Pb2RuTaO6 (P4/mmm)
functional: HSEsol
largest atomic spin magnetic moment: 0.767 Bohr magnetons

tetragonal Ti3Au2In (P4/mmm, #123)
functional: DFT-PBEsol
remark: doubtful
largest atomic spin magnetic moment: 0.298 Bohr magnetons

BaRuSbO6 (P312)
functional: MS2
largest atomic spin magnetic moment: 1.969 Bohr magnetons

orthorhombic CrAs2 (Pnn2, #34), at 7.5 gigapascals
functional: DFT (r2SCAN)
largest atomic spin magnetic moment: 2.631 Bohr magnetons

tetragonal BaLaMn2S5 (P4/mmm, #123)
functional: hybrid DFT (HSE06)
largest atomic spin magnetic moment: 4.167 Bohr magnetons

monoclinic CoGeF4 (C2/c, #15)
functional: DFT (r2SCAN)
largest atomic spin magnetic moment: 2.747 Bohr magnetons

orthorhombic Co2Pt (Cmcm, #63), udud magnetic order
functional: DFT (r2SCAN)
largest atomic spin magnetic moment: 1.914 Bohr magnetons

gamma-Ni2SiO4, at 20 gigapascals
functional: mBJ
largest atomic spin magnetic moment: 1.759 Bohr magnetons
experimental value: Ni2SiO4 (Pnma): ordered moment = 2.08 μB (for Ni, the larger of two sites' moments, at 2 K, by neutron diffraction, on a powder)